Task: estimate the r2SCAN+D3(BJ) result for Zr3S3Se2Te in Cm.
Answer: calculated lowest direct band-gap energy E_dir 0.452 eV

Task: estimate the PBEsol result for Rb2LaInTe4 in P2/m (remark: doubtful: the gap is so narrow that the bands may be crossed or inverted).
Answer: calculated lowest direct band-gap energy E_dir 0.064 eV

Task: estimate the LC-ωPBE result for AuSrSe2 in C2/m.
Answer: calculated lowest direct band-gap energy E_dir 5.626 eV

Q: What does HSE06 give for Na2Se in Pn-3m?
A: The calculated lowest direct band-gap energy E_dir is 2.278 eV, the elastic stiffness coefficient c11 is 12.11 GPa, the elastic stiffness coefficient c12 is 14.98 GPa and the elastic stiffness coefficient c44 is 3.72 GPa.

Task: estimate the LDA result for C7H6N4O in P-1.
Answer: calculated lowest direct band-gap energy E_dir 2.012 eV

Task: estimate the SCAN+rVV10 result for AlNaSe2 in I-42d.
Answer: calculated lowest direct band-gap energy E_dir 3.269 eV

Q: What does r2SCAN0 give for Sc5RbTe8 in C2/m (+2% uniaxial strain along [100])?
A: The calculated lowest direct band-gap energy E_dir is 2.173 eV.

Q: What does HSE06+D3 give for CSe2 in P4_2/mnm?
A: The calculated lowest direct band-gap energy E_dir is 3.259 eV.

Experimentally, Pb2SnSe3 (alloy, Fm-3m) has a band gap of 0.1 eV (film, doped, 2 K, infrared Landau-level magneto-spectroscopy).
Q: What does LAK give for Pb2SnSe3 in P-3m1?
A: The calculated lowest direct band-gap energy E_dir is 0.783 eV.

Q: What does DD-RSH-CAM give for C2H6Mg in P2_1/c?
A: The calculated lowest direct band-gap energy E_dir is 6.537 eV.

Q: What does HSE06 give for CaMg3Ge8O20 in Pm?
A: The calculated lowest direct band-gap energy E_dir is 4.747 eV and the median optical transition energy is 12.43 eV.

Task: estimate the HISS result for double perovskite NbAlSr2O6 (+1.5% biaxial strain in the (111) plane).
Answer: calculated lowest direct band-gap energy E_dir 5.284 eV, elastic strain energy 6.765 meV atom⁻¹ and ⟨σ∥⟩ (tension positive) 6.104 GPa